Computed values

HSE06 gives trigonal NaBaPO4 a net magnetic moment of 0.0 μB/atom. r²SCANh gives Li2Mg3Zn2P4 (P-42m) a calculated band gap of 0.4 eV. r²SCAN+U predicts that CrSb3O6 (Ima2) has a largest atomic moment of 2.43 μB, a magnetisation of 0.00 T and a lead of parallel spins over the best other order of -40 meV per magnetic atom. r²SCAN+rVV10 predicts that HgPt2Se3 (R-3m) has a volume of 24 Å³/atom. Measurements on HgPt2Se3 (C2/m) find a volume of 23.82 Å³/atom (diffraction). r²SCAN+rVV10 predicts that RbK3Pt2Te4 (Pmm2) has a volume of 32 Å³/atom. r²SCAN+rVV10 gives Rb2NaBiBr6 (Fm-3m) a volume of 36 Å³/atom. r2SCAN predicts that SbPO4 (P21/m) has a formation energy of -2.0 eV/atom. PBE predicts that AcAg2BS4 (I-42m) has a calculated band gap of 0.8 eV. r²SCAN+rVV10 predicts that TlMnCrO4 (Pmmn) has a formation energy of -2.0 eV/atom. HSE06 predicts that Ag2FeSnS4 (I-42m) has a calculated least direct gap of 1.82 eV and a density of 4.60 g/cm³. When it is measured, the density is 4.77 g/cm³ (hocartite, tetragonal). r²SCAN+rVV10 predicts that SrBe(OH)4 (Cc) has a formation energy of -1.9 eV/atom. r²SCAN+U predicts that Li2Ni3Al2O8 (P1) has a calculated band gap of 0.0 eV. r²SCAN with independent particles and HSE06's gap, where absorption reaches 1 per μm gives Cs2Hg3Te4 (Pbcn) (gap: HSE06, wavelength: 589, thickness: 500) a photon energy at which absorption reaches 1 per μm of 1.93 eV. r2SCAN gives tetragonal Heusler Rh2MnSb an anisotropy field in r2SCAN of -1.2 T, a magnetic hardness κ in r2SCAN of 0.00, a bound on the energy product in r2SCAN of 0 kJ/m³ and a magnetisation μ0M in r2SCAN of 0.85 T. PBE predicts that orthorhombic BiMnO3 has a formation energy of -1.4 eV/atom. r²SCAN+rVV10 gives NaNbS2 (P-6m2) a volume of 18 Å³/atom. Experiment gives NaNbS2 (P63/mmc) a volume of 17.81 Å³/atom (diffraction). r²SCAN+rVV10 predicts that NiMn2VO6 (P-1) has a formation energy of -2.1 eV/atom. HSE06 predicts that Tl4Nb4O13 (R3m) has a net magnetic moment of 0.1 μB/atom. r²SCAN+rVV10 gives Cs2PbCl2F4 (I4/mmm) an energy above competing phases of 29 meV/atom. r2SCAN gives Gd4IrAu3 (Im-3m) a density of 12.86 g/cm³, an energy above competing phases of 51 meV/atom, a cohesive energy of 4.99 eV/atom and a states at Fermi level of 0.64 per eV per atom. PBE gives LiAgO (I4/mmm) a net magnetic moment of 0.0 μB/atom. r2SCAN gives Ba2LaBiO6 (Fm-3m) a volume of 17 Å³/atom. r2SCAN gives B2 NdZn a density of Nd d states at the Fermi level of 1.71 per eV per Nd atom. r2SCAN predicts that La3AlC (Pm-3m) has a formation energy of -0.3 eV/atom.